First-principles data

Ni25Si9 (space group P-3), (01-11) face, no spin | r2SCAN | surface energy γ: 2.3 J m⁻²
InSnTe2 (space group R-3m) | r2SCAN | net spin moment: 0.0 μB/atom
Bi6O19Sr4 (space group I23), (110) face | G0W0@r2SCAN, with the vacuum from r2SCAN (remark: a learned potential puts a cut that couldn't be used 0.17 J/m² lower) | G0W0 ionization potential: 7.19 eV | G0W0 electron affinity: 5.14 eV
BiIn2S4 (space group P4/nnc) | r2SCAN | E_f: -0.6 eV per atom
orthorhombic O3RuSr | r2SCAN | highest magnetic moment on any atom: 1.13 μB | magnetisation μ0M: 0.38 T | absolute spin polarisation at the Fermi level: 100 % | energy change from FM to the most stable non-FM ordering: 81 meV per magnetic atom; vs experiment: ordered moment 1.4 μB (for Ru, neutron powder diffraction), saturation magnetisation 0.2 T
Cd11Hg12O24V (space group C2/m) | HSE06 | computed energy band gap: 0.0 eV
Ba4Bi2O (space group I4mm) | HSE06 | computed smallest direct gap: 1.10 eV | computed E_gap with SO coupling: 0.52 eV | density ρ: 6.19 g cm⁻³ | formation energy ΔEcp relative to the most competing phases: -66 meV/atom
Sc2Co3Al (space group R-3m) | r2SCAN+rVV10 | atomic volume: 15 Å^3/atom
IrTa8 (space group R-3), (0001) face | r2SCAN | WF: 3.8 eV
BSe3Y4 (space group R-3m) | r2SCAN (remark: the magnetic order is undecided) | net spin moment: 0.1 μB/atom
AlCr4 (space group I4/mmm) | r2SCAN | B0: 111 GPa
AsHK2 (space group Cmcm), (011) face | r2SCAN | surface energy γ: 0.2 J m⁻²